formula, symmetry, method, result, expt.
PdMnGe, No. 189, r²SCAN, highest mode slope 3.5 cm-1/GPa; highest mode Gruneisen parameter 1.65; bulk modulus 115 GPa, -
L21 SnHfRu2, -, r²SCAN, highest mode slope 2.0 cm-1/GPa; highest mode Gruneisen parameter 1.91; least Gruneisen parameter of modes from 50 cm-1 1.9; bulk modulus 217 GPa, -
Nb3S4, No. 176, r²SCAN, highest mode slope 3.1 cm-1/GPa; highest mode Gruneisen parameter 0.69; least Gruneisen parameter of modes from 50 cm-1 0.52; bulk modulus 91 GPa, -
Pt3Ta, No. 59, r²SCAN, highest mode slope 1.5 cm-1/GPa; highest mode Gruneisen parameter 2.35; least Gruneisen parameter of modes from 50 cm-1 1.9; bulk modulus 283 GPa, -
ZnS, No. 156, r²SCAN, highest mode slope 5.0 cm-1/GPa; highest mode Gruneisen parameter 1.14; least Gruneisen parameter of modes from 50 cm-1 -1.1; bulk modulus 78 GPa, "ZnS (sphalerite, F-43m): bulk modulus = 76.5 GPa (isothermal)"
VO2(B), C2/m, r2SCAN+U, highest mode slope 0.7 cm-1/GPa; highest mode Gruneisen parameter 0.13; least Gruneisen parameter of modes from 50 cm-1 -0.62; bulk modulus 174 GPa, "VO2 (C2/m): bulk modulus = 129.1 GPa (nanostructure, X-ray diffraction in a diamond anvil cell)"
ZnPdPr, No. 189, r²SCAN, highest mode slope 4.2 cm-1/GPa; highest mode Gruneisen parameter 2.20; least Gruneisen parameter of modes from 50 cm-1 1.1; bulk modulus 84 GPa, -
SrZn5, P6/mmm, r²SCAN, highest mode slope 6.3 cm-1/GPa; highest mode Gruneisen parameter 1.90; least Gruneisen parameter of modes from 50 cm-1 0.9; bulk modulus 64 GPa, -